## La3Ta2N3O4 (I-4m2)
DFT-PBE results
average DOS within approximately ±0.4 eV of the Fermi level: 0.259 states/eV per atom

## Al4PAs3 (Amm2)
HSEsol results
calculated band gap E_g: 1.97 eV

## CuCd2GeO4 (Cm)
DFT (r2SCAN) results
average DOS within approximately ±0.2 eV of the Fermi level: 0.264 states/eV per atom

## PbHgS2 (I4/mcm)
PET-OMAD-S (machine-learned potential) results
lowest Γ-point phonon frequency excluding acoustic modes (imaginary reported as negative): -51.76 cm⁻¹

## ZnMgSe2 (R3m)
LAK results
formation energy: -1.16 eV atom⁻¹

## RuZr2N3 (P-3m1)
MS2 results
average DOS within approximately ±0.2 eV of the Fermi level: 0.325 states/eV per atom

## TiHfPb2O6 (Pmm2), uniaxially strained by +2% along [010]
DFT-PBEsol results
energy relative to the unstrained structure: 3.285 meV atom⁻¹
tension-positive uniaxial stress: 4.099 GPa

## rhombohedral BaTiO3 (R3m), +3% biaxial strain in the (0001) plane
GW (G0W0 from PBE) results
calculated smallest direct gap: 5.047 eV
experimental value: unstrained BaTiO3 (tetragonal, P4mm): smallest direct gap 3.05 eV (single crystal, 298 K, from k^2 extrapolation, optical absorption edge)

## TiSiC2 (P3m1), under biaxial strain of +1.2% in the (0001) plane
DFT (LDA) results
volume per atom: 11.3 Å³/atom

## B2 HfRu (Pm-3m)
LAK results
volume per atom: 17.4 Å³/atom
experimental value: volume 16.90 Å³/atom (diffraction)

## TaNbC2 (Pmm2)
r²SCAN+rVV10 results
average DOS within approximately ±0.2 eV of the Fermi level: 0.798 states/eV per atom
avg. Fermi velocity v_F: 3.532 10⁵ m/s

## VSiC2 (P63mc)
PET-OMat-S (machine-learned potential) results
Hill shear modulus: 80.89 GPa
Young's modulus E in the Hill approximation: 212.6 GPa
C11: 337.5 GPa
C12: 108.3 GPa
C13: 123.2 GPa
C33: 333.9 GPa